Sr5Ge3 in I4/mcm, La substituting for Sr (4-fold site), 10% La by TPSS (remark: doubtful: the average over energy may be far from the value at the Fermi level itself, and can even change the other way) => D(E) averaged from about 0.4 eV below to about 0.4 eV above E_F 0.411 states/eV per atom
Hf3ZrFe4Cu2 in P1 by PET-OMat-S (machine-learned potential) => formation energy per atom -0.13 eV atom⁻¹
(1 0 0) SrCu₂As₂ surface in P4/nmm, 10.6 Å film by HSE12s (remark: doubtful: it includes the strain energy of another functional's geometry) => E_surf 0.75 J/m2
spinel ZnGa₂O₄, Ge substitutional on Zn (GeZn), 1 in 4 by DFT (LDA) => calculated widest band gap in the vicinity of the Fermi level 1.026 eV, calculated highest occupied to lowest unoccupied eigenvalue gap 0.608 eV
K₂TeBr₆ in P2₁/c by GW (G0W0 from PBE) => calculated widest band gap in the vicinity of the Fermi level 3.884 eV, calculated highest occupied to lowest unoccupied eigenvalue gap 3.884 eV [experiment: optical gap 2.17 eV (optical)]
Sr₄SbAs in P4/mmm, Ca substitutional on Sr (CaSr), 1 in 16 by r2SCAN-L (remark: doubtful: it includes the strain energy of another functional's geometry) => energy of substitution 0.09 eV
Pt₅Ni₄ in C2/m by PET-OMat-S (machine-learned potential) => isotropic shear modulus μ (Hill approximation) 75.37 GPa, E_Hill 202.5 GPa, Poisson's ratio (Voigt–Reuss–Hill average) 0.343, speed of sound (longitudinal, polycrystalline) 4.393 km s⁻¹, polycrystalline transverse sound velocity 2.146 km s⁻¹, Debye characteristic temperature from elastic data 300.3 K
Sc₅Pt₄Sn in P4/mmm, Hf substitutional on Sc (HfSc) (site 3 of 3), 1 in 20 by optB88-vdW (remark: doubtful: it includes the strain energy of another functional's geometry) => energy of substitution 0.75 eV
LiCa2NTe in P4/mmm, neutral Cu interstitial, 30-atom cell, from the pure elements by DFT-PBEsol => defect formation enthalpy ΔH_f 2.21 eV
MoCuAl2 in Cmmm, neutral N interstitial, 32-atom cell, from the pure elements by r2SCAN+rVV10 => defect formation enthalpy ΔH_f -0.09 eV
Sn3S2Se4 in C2/m, sheet, 1 layer by HSE06@PBE => ionization potential (IP) 6.57 eV
Ga3Al4As7 in Cm, neutral As vacancy (site 6 of 7), 28-atom cell by r2SCAN+D3(BJ)-ATM (remark: doubtful: the moment doesn't fit the electron count, so bands are partly filled on this k-mesh) => net spin magnetization integrated over the cell 0.554 Bohr magnetons, largest atomic spin magnetic moment 0.090 Bohr magnetons